Computed values

| formula | space group | case | functional | remark | result | lab value |
|---|---|---|---|---|---|---|
| Ge<sub>3</sub>Si<sub>2</sub>C | P3m1 | +2.4% equibiaxial strain in (11-20) | PET-OMat-S (machine-learned potential) | - | strain energy 11.74 meV per atom; mean biaxial stress (tension positive) 4.043 GPa | - |
| Ba<sub>2</sub>H<sub>3</sub>Cl | P-3m1 | - | mBEEF | - | m<sub>e</sub>* 0.62 m0 | - |
| CaV<sub>2</sub>O<sub>6</sub> | C2/m | -1.5% equibiaxial strain in (001) | r2SCAN | - | minimum optical phonon frequency ω<sub>min</sub> at the Γ point (imaginary modes negative) 106.8 cm^-1; mean electronic dielectric constant ε<sub>∞</sub> 3.796; direction-averaged n(0) 1.948 | - |
| RuO2 | P42/mnm | +1.8% shear strain between [110] and [001] | PBEsol | - | calculated bandgap 0.00 eV | unstrained RuO2 (P42/mnm): band gap 0 eV (a metal, no gap) |
| ordered Ga<sub>0.25</sub>Al<sub>0.75</sub>P<sub>0.75</sub>Sb<sub>0.25</sub> | Pmm2 | - | r²SCAN+D4 | without LO-TO splitting | highest phonon wavenumber at q = 0 (without LO–TO splitting) 448 cm^-1 | - |
| CaZrP<sub>2</sub> | R-3m | - | GAM | - | DOS within ~0.2 eV of E<sub>F</sub> 0.136 states/eV per atom | - |
| PdPt<sub>2</sub>Te<sub>6</sub> | R-3 | - | PBEsol | - | longitudinal sound speed in the polycrystalline material 3.468 km/s; polycrystalline transverse sound velocity 1.934 km/s; Debye characteristic temperature from elastic data 221.8 K | - |
| ScTiN | P3m1 | - | r²SCAN-L | - | ΔH<sub>f</sub> -1.31 eV atom⁻¹ | - |
| Cu<sub>4</sub>SO<sub>3</sub> | I-42m | - | PBEsol | - | mean atomic volume 12.2 Å^3/atom | - |
| VPd5Zn | P4/mmm | - | LDA | - | ΔH<sub>f</sub> -0.25 eV atom⁻¹ | - |
| chalcopyrite AgGaTe<sub>2</sub> | - | under uniaxial strain of -1.5% in the [110] direction | GLLB-SC | - | calculated min. direct gap 0.848 eV | unstrained AgGaTe2 (chalcopyrite, I-42d): band gap 1.31 eV (300 K, direct) |
| Zr<sub>6</sub>Al<sub>3</sub>CN<sub>2</sub> | C2/m | - | HSE06 | - | mean atomic volume 16.5 Å^3/atom | - |